{"formula": "LaPtPdGa2", "sg": "P4/nmm", "case": "(100) surface, 6.5 Å film", "xc": "PBEsol", "WF [eV]": 3.84}
{"formula": "Pb2Si4CGe5", "sg": "#146", "xc": "PET-OMat-S (machine-learned potential)", "bulk modulus K [GPa]": 54}
{"formula": "TmVO4", "sg": "#88", "xc": "PET-OMat-S (machine-learned potential)", "elastic tensor component C44 [GPa]": 56.22, "Poisson's ratio νH in the Hill approximation": 0.322, "speed of sound (longitudinal, polycrystalline) [km/s]": 5.856, "aggregate shear-wave velocity VS [km/s]": 3.000, "Debye temperature from elastic constants [K]": 439.6}
{"formula": "Mg3ZnSeS2Te", "sg": "#25", "xc": "r²SCAN", "direction-averaged hole mass mh (harmonic mean) [m0]": 0.641, "energy relative to the composition-weighted average of Mg3ZnSe3Te and Mg3ZnS3Te in their Pmm2 forms [meV atom⁻¹]": 9.670}
{"formula": "RbCaCl3 (100) surface", "sg": "#127", "case": "d_slab = 11.0 Å", "xc": "PBEsol", "calculated VBM–CBM gap [eV]": 4.90}
{"formula": "SrCaZn2As3", "sg": "#2", "case": "neutral vacancy on the As sublattice (7-fold site), relative to the pure elements, supercell of 28 atoms", "xc": "r²SCAN", "E_form [eV]": 3.15}
{"formula": "Ga8As5SeSb2", "sg": "#5", "case": "pair in the far arrangement", "xc": "PBEsol", "calculated energy of the lowest unoccupied state relative to the highest occupied state [eV]": 0.000}
{"formula": "PdIn2", "sg": "#140", "case": "neutral N interstitial defect, 24-site supercell, μ_In at the In-rich limit", "xc": "MS1", "remark": "doubtful: it includes the strain energy of another functional's geometry", "E_form [eV]": 1.66}
{"formula": "Rh3Cu (100) surface", "sg": "#139", "case": "d_slab = 3.7 Å", "xc": "r²SCAN", "surface formation energy [J/m^2]": 2.33}
{"formula": "ScHfZr2", "sg": "#62", "case": "Ti substitutional on Zr (site 2 of 2), 1 of 16 replaced", "xc": "r²SCAN", "cell length a [Å]": 5.617, "lattice parameter b [Å]": 5.067, "lattice parameter c [Å]": 12.99, "mean dopant-site bond length (CN = 12) [Å]": 3.166, "per-atom volume change ΔV/V0 [%]": -0.838}
{"formula": "UMoC2", "sg": "Pnma", "case": "(010) surface, 7.9 Å film", "xc": "PBEsol", "WF [eV]": 3.49}
{"formula": "Sr4NiS6", "sg": "#167", "xc": "HSE06", "direction-averaged hole mass mh (harmonic mean) [m0]": 0.664}
{"formula": "Ti2Nb2GaC3", "sg": "#194", "xc": "HSE06", "density of states within about 0.4 eV of the Fermi energy [states/eV per atom]": 0.363}
{"formula": "HfTiMoPd", "sg": "#99", "xc": "PET-OMAD-S (machine-learned potential)", "remark": "without LO-TO splitting", "highest phonon wavenumber at q = 0 (without LO–TO splitting) [1/cm]": 267}
{"formula": "MgSc3Ir2", "sg": "#123", "xc": "PBEsol", "density of states within about 0.4 eV of the Fermi energy [states/eV per atom]": 0.587}
{"formula": "hP16-WB3", "sg": "P63/mmc", "xc": "OFR2", "density of states within about 0.4 eV of the Fermi energy [states/eV per atom]": 0.090}
{"formula": "PdRhSe3", "sg": "R-3", "case": "neutral Rh vacancy, 30-atom cell, from the pure elements", "xc": "PBEsol", "E_form [eV]": 1.35}
{"formula": "Nb2Cr3Si", "sg": "#194", "case": "neutral antisite Cr on the Nb sublattice, 36 atoms/cell", "xc": "r²SCAN", "average outward breathing displacement of the defect's nearest neighbours [Å]": -0.024, "largest host-atom relaxation distance [Å]": 0.053}
{"formula": "Hf2Nb2WC5", "sg": "R3m", "case": "Ge substituting for C (next to 6 Hf), 1 in 20", "xc": "r²SCAN", "density of states within about 0.4 eV of the Fermi energy [states/eV per atom]": 0.275}
{"formula": "AuIn2", "sg": "#225", "case": "Ge substitutional on Au, 1 of 8 replaced", "xc": "SOGGA", "density of states within about 0.4 eV of the Fermi energy [states/eV per atom]": 0.344}
{"formula": "RhCoRu2Ni2", "sg": "Cm", "xc": "HSE06", "calculated VBM–CBM gap [eV]": 0.00}
{"formula": "YZr3 (10-11) surface", "sg": "#194", "case": "d_slab = 7.7 Å", "xc": "r²SCAN", "surface formation energy [J/m^2]": 1.45}
{"formula": "Hf2Ni4ZnIn", "sg": "#164", "xc": "HSE06", "density of states within about 0.2 eV of the Fermi energy [states/eV per atom]": 0.540}
{"formula": "Li2HfTeO6", "sg": "#146", "case": "S substitutional on O (4-fold site), 1 of 24 replaced", "xc": "HSE06", "calculated maximum gap around the Fermi energy [eV]": 3.561, "calculated energy of the lowest unoccupied state relative to the highest occupied state [eV]": 3.561, "expt.": "undoped Li2HfTeO6 (R3): band gap 3.98 eV (powder)"}
{"formula": "Ga2GeO5", "sg": "#58", "case": "P substitutional on O (site 2 of 4), 1 of 20 replaced", "xc": "optB86b-vdW", "remark": "doubtful: it includes the strain energy of another functional's geometry", "ΔE_sub [eV]": 5.53}
{"formula": "PtNiS4", "sg": "P2/m", "xc": "PBEsol+DMFT", "maximum dynamically screened moment of a d shell in the paramagnetic state [μ_B]": 0.118, "largest instantaneous d-shell magnetic moment [μ_B]": 1.119, "quasi-particle mass in units of the bare band mass": 1.129}
{"formula": "Hf2S3 (010) surface", "sg": "#12", "case": "d_slab = 15.9 Å", "xc": "HSE03", "WF [eV]": 3.92}
{"formula": "Ba2AuO2Br", "sg": "#166", "xc": "HSE06", "calculated maximum gap around the Fermi energy [eV]": 3.550, "calculated energy of the lowest unoccupied state relative to the highest occupied state [eV]": 3.550}
{"formula": "TiPdZnAl", "sg": "F-43m", "case": "(110) surface, 6.5 Å film", "xc": "MS-PBEl", "calculated VBM–CBM gap [eV]": 0.00}
{"formula": "LaCo2As2 (101) surface", "sg": "#139", "case": "d_slab = 11.2 Å", "xc": "WC", "WF [eV]": 4.40}
{"formula": "BaMnS2O8", "sg": "#148", "case": "neutral vacancy on the O sublattice (3-fold site), 36 atoms/cell", "xc": "HSE06", "calculated maximum gap around the Fermi energy [eV]": 5.852, "calculated energy of the lowest unoccupied state relative to the highest occupied state [eV]": 5.852, "total magnetic moment per cell [μ_B]": 15, "maximum atom-resolved spin moment [μ_B]": 4.453}
{"formula": "AlB2", "sg": "#191", "case": "Ag substitutional on Al, 1 of 24 replaced", "xc": "r²SCAN", "cell length a [Å]": 3.002, "lattice parameter c [Å]": 3.281, "mean dopant-site bond length (CN = 12) [Å]": 2.459, "per-atom volume change ΔV/V0 [%]": 0.956}